First-principles data

HfZr2N3 (space group C2/m), -1% uniaxial strain along [001] / PBEsol / computed band gap 0.0 eV
NbWZrS6 (niobium tungsten zirconium sulfide), 2D sheet, at the lattice parameters of NbWReS6 / PBE / computed band gap 0.0 eV
RbI (rubidium iodide) (space group Pm-3m, #221), at the lattice parameters of CsI / r2SCAN / computed band gap 3.8 eV; vs observed: unstrained RbI (rocksalt, Fm-3m): band gap = 6.1 eV
β-PbO / HSE06@PBE / computed band gap 3.0 eV; vs observed: band gap = 2.8 eV (massicot (β), approximate value)
Ge3Si3N8 (space group Cc, #9), +2% (100) biaxial strain, out-of-plane dimension fixed / r²SCAN+D3(BJ)-ATM / computed band gap 3.2 eV
GaSc3N4 (gallium scandium nitride) (space group Pmm2, #25) / HSE06 / computed band gap 2.2 eV
hcp Mg (space group P63/mmc), +1.5% uniaxial strain along [11-20] / PBE+D2 / computed band gap 0.0 eV; vs observed: unstrained Mg (P63/mmc): band gap = 0 eV (a metal, no gap)
Ge2SSe (space group Pmn21, #31) / LDA / computed band gap 0.7 eV; vs observed: Ge2SSe (alloy, Pnma): band gap = 1.28 eV (optical absorption)